Simulation summary

formula & space group & system & method & result & experimental value \\
\hline
MgHfO3 & R3c & - & DFT-r2SCAN & volume per atom 11.4 A^3/atom & - \\
Bi₂Te₂Se & R3̄m, #166 & - & HSE06+D3 & theoretical bandgap energy 0.39 eV & band gap 0.3 eV (kawazulite, rhombohedral tetradymite-type, single crystal, 295 K, infrared reflectance with Kramers-Kronig analysis) \\
Ac2MgCd3Al4 & C222 & - & DFT-PBEsol & compression modulus 64 GPa & - \\
ZnGaSnAs3 & Cm & temperature: 300 & r²SCAN+rVV10 & lattice thermal conductivity along the most conductive direction at 300 K (BTE, r2SCAN) 21.86 W/(m K); Tr(κL)/3 of the isotopically pure material at 300 K (BTE, r2SCAN functional) 19.81 W/(m K); four-phonon scattering fraction for heat-carrying modes at 300 K from the Boltzmann transport equation with r2SCAN 10.0 %; phonon MFP at 50% of cumulative κL at 300 K from the Boltzmann transport equation with r2SCAN 246.3 nm; lattice thermal conductivity along the a axis at 300 K from the Boltzmann transport equation with r2SCAN 18.49 W/(m K); κL along b at 300 K (r2SCAN, phonon BTE) 21.86 W/(m K) & - \\
La2ScAlO6 & P21/c & - & DFT-r2SCAN & ion-clamped dielectric constant 4.55; lowest optical phonon frequency at Γ 72 cm^-1; maximum phonon frequency ω_max at Γ (with NAC) 720 cm^-1; average polar-mode frequency ⟨ω⟩ 187 cm^-1 & - \\
Ba5Sn6O15 & P-3m1 & - & r²SCAN+rVV10 with independent particles and HSE06's gap, at 589 nm & refractive-index anisotropy Δn at 589 nm (when below the direct energy gap) 0.025; real part of the refractive index at 589 nm (provided the direct gap exceeds the photon energy) 2.16 & - \\
Ru₄ZnSi₃ & P4/nbm, #125 & spin-orbit: if heavy & isotropic Eliashberg theory in r²SCAN & Tc from the isotropic Eliashberg equations using r2SCAN with any SOC correction applied 0.0 K & - \\
Rb2AgVSe4 & P42/nnm & - & r²SCAN+rVV10 & compression modulus 30 GPa & - \\
InPb₃Bi & Cm, #8 & - & anisotropic Eliashberg theory in PBEsol, with spin-orbit coupling & superconducting transition temperature from anisotropic Eliashberg theory including spin-orbit coupling 6.8 K & - \\
TlAgTiTe₃ & Cmcm, #63 & - & DFT-r2SCAN & density 7.22 g/cm³; cohesive energy of the solid 3.21 eV/atom; N(EF) 0.095 per eV per atom & - \\
ZnSc26N27 & Fm-3m & - & DFT-r2SCAN & compression modulus 212 GPa & - \\
β-Li₂BeSiO₄ & - & temperature: 300 & Boltzmann equation in r²SCAN & average lattice thermal conductivity at 300 K (r2SCAN) 27.1 W/(m K); r2SCAN BTE phonon thermal conductivity κph in the direction of poorest heat conduction at 300 K 25.16 W/(m K); anisotropy factor κ_lat(max)/κ_lat(min) at T = 300 K from the BTE with the r2SCAN meta-GGA 1.14; mean phonon Γ/ω at 300 K (r2SCAN BTE) 0.67 %; proportion of κL due to wave-like phonon tunnelling at 300 K (Boltzmann equation, r2SCAN) 1.55 % & - \\